DFT results

## Ga$_3$SbPAs (Pm), 2 + 2 superlattice
PBEsol+D3(BJ) results
remark: doubtful
hole mass (harmonic mean over directions): 0.304 m_e

## InPN$_2$, 2D form, two layers, turned 180°, N over a hollow
PBE+D3(BJ) results
density of states within about 0.2 eV of the Fermi level: 0.222 states/eV per atom
binding energy of the two layers: 0.359 J/m²

## SiGe (I-4m2), 3 + 3 superlattice
WC results
theoretical band gap: 0.48 eV
lab value: Si0.5Ge0.5 (alloy, amorphous): optical gap 1.43 eV (film, hydrogenated a-Si,Ge:H, about 50 at.% Ge, magnetron sputtered, Tauc plot)

## Heusler Co$_2$FeGe (Fm-3m)
DFT-LDA results
net magnetic moment: 1.33 μB per atom
lab value: net moment 1.44 μB/atom

## MnBi$_2$Te$_4$, 2D form, two layers, turned 180°, Te over Te
PBE+rVV10L+U results
largest spin moment on one atom: 4.492 μB

## ordered Ga$_{0.5}$Al$_{0.5}$As (R3m)
PET-MAD-S 1.6 (machine-learned potential) results
volume: 22.9 Å³ per atom

## Mg$_2$AuAgZnCd (P-6m2), 1 + 1 superlattice
DFT (PBE) results
volume: 18.9 Å³ per atom

## In2AlGaSb4 (R3m), 1 + 1 superlattice
PET-OMat-S (machine-learned potential) results
shear modulus (Hill average): 21.27 GPa
Young's modulus (Hill average): 54.49 GPa
elastic constant C11: 74.34 GPa
elastic constant C12: 28.09 GPa
elastic constant C13: 22.20 GPa
elastic constant C33: 79.06 GPa

## NbSiC$_2$ (P6$_3$mc)
PET-OMat-S (machine-learned potential) results
shear modulus (Hill average): 82.73 GPa
Young's modulus (Hill average): 216.1 GPa
elastic constant C11: 323.5 GPa
elastic constant C12: 113.0 GPa
elastic constant C13: 109.2 GPa
elastic constant C33: 361.9 GPa

## cubic Ag$_2$O
MACE-MPA-0+D3(BJ) (machine-learned potential) results
formation energy: -0.10 eV per atom
lab value: formation enthalpy -31.1 kJ/mol (298.15 K)

## In$_2$Ga$_2$SSe$_3$ (P3m1)
PBE+D3(BJ) results
lattice constant a: 3.847 Å
lattice constant c: 16.26 Å
density: 5.085 g/cm³
mean distance to the nearest neighbour: 2.542 Å
mean distance from Ga to its 4 nearest neighbours: 2.505 Å

## stannite Cu$_2$MnSnS$_4$ (I-42m)
rSCAN results
theoretical band gap: 0.00 eV
lab value: band gap 1.59 eV (stannite, direct)

## TiMoSiGe (P3m1), 1 + 1 superlattice
PET-OMAD-S (machine-learned potential) results
formation energy: -0.37 eV per atom

## BiInSeTe2, sheet
PBEsol+D3 results
remark: doubtful
ionization potential: 5.49 eV

## WMoSe$_2$S$_2$ (P-6m2), 2 + 2 superlattice
DFT (PBE) results
remark: doubtful
hole mass (harmonic mean over directions): 0.646 m_e

## CsSnCl$_2$Br perovskite (P4/mmm)
DFT (PBEsol) results
remark: doubtful: the gap is so narrow that the bands may be inverted
hole mass (harmonic mean over directions): 0.046 m_e

## Al3Ga3P2As2Sb2 (Pc), 2 + 2 superlattice
PET-OMAD-S (machine-learned potential) results
volume: 23.8 Å³ per atom

## FeCoPt$_2$Pd$_2$Ni$_2$ (Pmmm), 2 + 2 superlattice
MACE-MPA-0 (machine-learned potential) results
formation energy: -0.08 eV per atom

## SnS$_2$, 2D form, two layers, parallel, S over a deeper S
HSE06 hybrid DFT results
theoretical smallest direct gap: 2.592 eV

## Sn4SSe2Te (Pmmm)
r2SCAN meta-GGA results
lattice constant a: 4.276 Å
lattice constant b: 6.090 Å
lattice constant c: 8.552 Å
density: 5.908 g/cm³
mean distance to the nearest neighbour: 2.978 Å
mean distance from Sn to its 6 nearest neighbours: 3.032 Å

## K$_2$Cu$_2$MnCdS$_4$ (P-4m2), 1 + 1 superlattice
DFT (PBEsol) results
hole mass (harmonic mean over directions): 0.776 m_e
largest spin moment on one atom: 3.959 μB

## Ru$_4$Zn$_2$SnGe (P4/mmm), 3 + 3 superlattice
PET-OMat-S (machine-learned potential) results
volume: 14.6 Å³ per atom

## Cd$_2$MgZnTe$_4$ (I-4), 1 + 1 superlattice
GLLB-SC results
theoretical band gap: 2.25 eV

## Ni$_3$Sn$_2$Sb$_2$ (Cm)
DFT (PBEsol) results
theoretical band gap: 0.00 eV